Formula & Symmetry & System & Method & Remark & Volume [Å³ per atom] & measured \\
\hline
B2PN & #122 & - & DFT (r2SCAN) & - & 8.6 & - \\
PbCd5Se6 & #146 & - & DFT (r2SCAN) & - & 30.3 & - \\
ordered Ba0.25Ca0.75Se & #123 & at 2 GPa & SevenNet-0 (machine-learned potential) & - & 28.5 & - \\
MoAs & #187 & - & DFT (r2SCAN) & - & 16.2 & - \\
VPt & P4/mmm & -2% biaxial strain in the (001) plane & LAK & - & 14.0 & unstrained VPt (P4/mmm): volume 14.08 Å³/atom (diffraction) \\
SrNiGaGe2 & #107 & - & MACE-MPA-0 (machine-learned potential) & - & 19.5 & - \\
Nb3S5Se & #156 & - & HSE06+D3(BJ) & - & 18.4 & - \\
Ba2Pt2SnSbGe4 & Amm2 & - & DFT (PBEsol) & - & 23.0 & - \\
Rh2InSn3 & Fmm2 & - & hybrid DFT (HSE06) & - & 19.5 & - \\
Al3NPAs & Imm2 & +0.5% uniaxial strain along [010] & DFT (PBEsol) & - & 17.1 & - \\
VMnFeSn & #216 & - & DFT (r2SCAN) & doubtful: a missing or small moment may come from starting with too little spin, or none & 13.0 & - \\
Ba2BN2Cl & #166 & - & DFT (r2SCAN) & - & 24.4 & - \\